vdW-DF-C09 predicts that ScIn2AlO6 (R3) (remark: without LO-TO splitting) has a top optical phonon of 631 cm-1. PET-OMat-S (machine-learned potential) predicts that YAg4In (F-43m) has a lowest optical phonon at the zone centre (negative if imaginary) of 37.45 cm⁻¹. SevenNet-l3i5+D3(BJ) (machine-learned potential) predicts that Cs2SnCl3I3 (R3m) has an energy of formation of -1.4 eV/atom. PET-OMat-S (machine-learned potential) gives RuNiSi4 (R-3m) an elastic constant C44 of 36.75 GPa, a Poisson's ratio (Hill average) of 0.401, a longitudinal speed of sound in a polycrystal of 6.061 km/s, a transverse speed of sound in a polycrystal of 2.467 km/s and an elastic Debye temperature of 342.2 K. PBE gives Cu6InSn (P4/mmm) a lattice constant a of 3.869 Å, a lattice constant c of 7.763 Å, a density of 8.784 g/cm³, a mean distance to the nearest neighbour of 2.736 Å, a shortest distance from Sn to its first shell of neighbours of 2.736 Å and a longest distance from Sn to its first shell of neighbours of 2.737 Å. PBEsol gives a sheet of VTaAs2Br2 (+1% biaxial strain in its plane) a density of states within about 0.2 eV of the Fermi level of 0.696 states/eV per atom, a spin polarisation near the Fermi level of -36.03 %, a largest spin moment on one atom of 0.723 μB, an energy relative to the unstrained cell of 1.880 meV/atom and a mean in-plane stress, positive in tension of 0.982 N/m. LDA gives NiPdOSe (Cm) a theoretical band gap of 0.0 eV. As measured, InAg3 (Pm-3m) has a volume of 17.79 Å³/atom (diffraction). PBEsol gives InAg3 (Fm-3m) a volume of 18 Å³/atom.